First-principles data

LiPt₄Au₂Cd (No. 47) ((001) biaxial strain, ε = -1.2%) was studied in PET-MAD-S 1.6 (machine-learned potential), where its average volume per atom equals 16 Å^3/atom.
A sheet of CuAlTe2 (+1.5% uniaxial strain in its plane, at right angles to a shortest lattice vector) was studied in PBEsol, where its IP equals 4.5 eV.
Within PBEsol+U, tetragonal STO (No. 140) is found to have an average volume per atom of 12 Å^3/atom. Experiment gives SrTiO3 (I4/mcm) a volume of 11.84 Å³/atom (diffraction).
Within PBE, CoPd₃Ge₂ (No. 38) is found to have a density of states within about 0.2 eV of the Fermi energy of 0.966 states/eV per atom, an electron spin polarization in an energy window around E_F of -53.68 % and a maximum atom-resolved spin moment of 1.678 μ_B.
Within PBEsol, corundum-type In2O3 (R-3c) is found to have a total energy with respect to the Ia3̄ structure of 24.64 meV atom⁻¹.
Hg₃AsBi (No. 67) was studied in PBE, where its calculated E_gap equals 0.0 eV.
Mg₅ZnO₆ (No. 65) was studied in PBEsol+D3, where its calculated E_gap equals 2.9 eV.
Within PET-OMat-S (machine-learned potential), Ta₂NbMo₂C₅ (No. 139) ((001) biaxial strain, ε = -3%) is found to have an average volume per atom of 10 Å^3/atom.